Simulation summary

Task: estimate the DFT (PBEsol) result for V_O^× in rhombohedral lithium cerium oxide (Li8CeO6) in R-3 (30-atom cell).
Answer: mean outward relaxation of the nearest neighbours around the defect 0.157 Å and maximum atomic displacement in the host lattice 0.355 Å

Q: What does DFT (PBE) give for trigonal ordered Cd0.5Hg0.5Se in P3m1 (remark: doubtful: it includes the strain energy of another functional's geometry)?
A: The formation energy from the elements is -0.5 eV atom⁻¹.

Q: What does HSE06@PBE give for the (0 1 0) surface plane of monoclinic Ge1 N4 Si2 in P21/m (5.9 Å film)?
A: The theoretical E_gap is 3.0 eV.

Q: What does r2SCAN+D3(BJ) give for an ultrathin sheet of monoclinic Mo1 S5 Se1 W2 in Cm (1 layer) (remark: doubtful)?
A: The conduction band minimum below the vacuum level is 4.2 eV.

Task: estimate the SevenNet-l3i5 (machine-learned potential) result for PdNi2 in P-3m1.
Answer: formation energy from the elements 0.1 eV atom⁻¹

Q: What does PBE+D3(BJ) give for V_H^× in CsCl-type cesium hydride (32-atom cell)?
A: The total spin magnetic moment of the cell is 1.001 Bohr magnetons and the largest single-site spin moment (m_max) is 0.015 Bohr magnetons.

Task: estimate the rSCAN result for monoclinic Bi1 Sb1 Se1 Te2 in C2/m (remark: doubtful: it includes the strain energy of another functional's geometry).
Answer: formation energy from the elements -0.2 eV atom⁻¹

Q: What does HSEsol give for tetragonal ordered Sc0.5In0.5N in P4/mmm?
A: The theoretical direct gap E_g,dir is 2.061 eV.

Task: estimate the DFT-LDA result for a neutral Nb vacancy (5-fold site) in Nb3MoCN2 in I4mm (35-atom cell).
Answer: N(E) within ~0.4 eV of E_F 0.526 states/eV per atom

Q: What does DFT (r2SCAN) give for V_Pb^× in orthorhombic Pb1 S1 Se1 Sn1 in Pmm2 (32-atom cell)?
A: The mean outward relaxation of the nearest neighbours around the defect is -0.005 Å and the maximum atomic displacement in the host lattice is 0.141 Å.

Q: What does DFT (PBEsol) give for the (0 0 1) surface plane of tetragonal C1 N2 Zr3 in I4/mmm (20.8 Å film)?
A: The mean nearest-neighbour (NN) spacing is 2.262 Å, the slab thickness between the outermost nuclei is 18.46 Å and the shortest nearest-neighbor distance is 2.164 Å.

Q: What does DFT (PBE) give for the (11-20) surface of Sc2InAlN4 in P3m1 (6.9 Å film)?
A: The mean nearest-neighbour (NN) spacing is 1.981 Å, the slab thickness between the outermost nuclei is 5.494 Å and the shortest nearest-neighbor distance is 1.811 Å.

Task: estimate the DFT (PBE) result for monoclinic Cd2 Mg1 O1 S3 Zn1 in Pm.
Answer: bulk modulus B 45 GPa

Task: estimate the DFT (PBEsol) result for MnWO4 in P2/c.
Answer: cell volume per atom 11 A^3/atom
Measurements on MnWO4 (P2/c) find a volume of 11.58 Å³/atom (diffraction).

Task: estimate the DFT (PBEsol) result for Th3Ge2 in P4/mbm.
Answer: cell volume per atom 26 A^3/atom
As measured, Th3Ge2 (P4/mbm) has a volume of 26.51 Å³/atom (diffraction).

Q: What does DFT (PBEsol) give for the (10-10) surface of VTaC2 in R-3m (5.3 Å film) (remark: doubtful: it includes the strain energy of another functional's geometry)?
A: The surface formation energy is 3.6 J/m².

Q: What does HSE06@PBE give for the (010) surface of cerussite (PbCO3) in Pnma (7.9 Å film)?
A: The conduction band minimum below the vacuum level is 2.9 eV.

Task: estimate the DFT (PBEsol) result for an ultrathin sheet of Nb3 S6 Se2 Sn1.
Answer: N(E) within ~0.4 eV of E_F 0.448 states/eV per atom

Task: estimate the DFT-LDA result for rhombohedral Bi1 Sb1 Sn1 Te4 in R3m (remark: doubtful: the gap is so narrow that the bands may be crossed or inverted).
Answer: theoretical direct gap E_g,dir 0.068 eV

Q: What does hybrid DFT (HSE06) give for an ultrathin sheet of ordered Hf0.5Ti0.5S2?
A: The conduction band minimum below the vacuum level is 5.4 eV.

Task: estimate the DFT (PBEsol) result for the (1 1 0) surface plane of periclase (magnesium oxide) (14.9 Å film).
Answer: conduction band minimum below the vacuum level 2.5 eV
In the lab, MgO (Fm-3m) shows an electron affinity of 1 eV.

Task: estimate the DFT-LDA result for 15R-silicon carbide.
Answer: a 3.067 Å and unit cell dimension c 37.63 Å
Experiment gives it a = 3.073, c = 37.7 Å (15R, hexagonal axes).

Q: What does DFT-LDA give for the (11-20) surface plane of hexagonal manganese bismuth (MnBi) in P63/mmc (4.2 Å film)?
A: The N(E) within ~0.2 eV of E_F is 0.805 states/eV per atom, the spin polarization near the Fermi level is -18.81 % and the largest single-site spin moment (m_max) is 3.110 Bohr magnetons.

Q: What does DFT (PBEsol) give for V_Mg^× (next to 8 Cu and 4 Mg) in orthorhombic intermetallic Mg3Cu5 in C222 (32-atom cell, Mg-rich)?
A: The formation enthalpy is 0.8 eV.